DFT results

## ScGaCO (space group R-3m)
DFT (LDA) results
cell volume per atom: 11.5 A^3/atom

## ordered InAs₀.₈Sb₀.₂ (space group I-4m2, no. 119), +2.4% uniaxial deformation along [001]
DFT (r2SCAN) results
cell volume per atom: 30.0 A^3/atom

## SiGe2P4 (space group Fd-3m)
r²SCAN+rVV10 results
cell volume per atom: 18.3 A^3/atom

## Al₃As₅GaTl (space group Imm2, no. 44)
SevenNet-0 (machine-learned potential) results
cell volume per atom: 25.5 A^3/atom

## InNaSe₂ (space group P-3m1, no. 164), -1% (0001) biaxial strain
DFT-PBEsol results
cell volume per atom: 23.5 A^3/atom
expt.: unstrained InNaSe2 (R-3m): volume = 23.79 Å³/atom (diffraction)

## Ti (space group P6/mmm)
hybrid DFT (HSE06) results
cell volume per atom: 16.9 A^3/atom
expt.: Ti (P63/mmc): volume = 17.66 Å³/atom (diffraction)

## GaMg₇ (space group P-6m2, no. 187)
SCAN results
cell volume per atom: 21.3 A^3/atom

## Hg₂SnTe₄Zn (space group P3m1, no. 156)
DFT-PBEsol results
cell volume per atom: 34.8 A^3/atom